Calculated properties

1. Sc3LaAs4 (Pm-3m): PBEsol bulk modulus 81 GPa
2. Al2InSbAs2 (I-4m2): r²SCAN mean electron mass 0.11 electron masses
3. potassium bromide (Fm-3m), keeping the KI lattice: HSE06@PBE calculated band gap 5.1 eV [lab value: unstrained KBr (Fm-3m): band gap 7.4 eV]
4. La3Ca (Pm-3m): r2SCAN+D4 density of states within about 0.4 eV of the Fermi level 1.562 states/eV per atom, energy of mixing from Ca and La in the Fm-3m structure 83.79 meV/atom
5. rock-salt lanthanum antimonide (Fm-3m): PBEsol Poisson's ratio (Hill average) 0.271, longitudinal speed of sound in a polycrystal 3.908 km/s, transverse speed of sound in a polycrystal 2.190 km/s, elastic Debye temperature 225.0 K [lab value: Debye temperature 211 K]
6. half-Heusler lithium zinc arsenide, -3% (001) biaxial strain: PET-OMat-S+D3(BJ) (machine-learned potential) mean lattice thermal conductivity at 300 K 10.28 W/(m K), lattice thermal conductivity across the c axis at 300 K 9.872 W/(m K), lattice thermal conductivity along the c axis at 300 K 11.11 W/(m K), mean lattice thermal conductivity at 300 K with a single isotope of each element 10.57 W/(m K)
7. ZnMgSe2 (P3m1): revTPSS calculated band gap 1.9 eV
8. cubic lithium antimonide: GLLB-SC calculated smallest direct gap 3.367 eV [lab value: Li3Sb (Fm-3m): smallest direct gap 3.1 eV (film, optical)]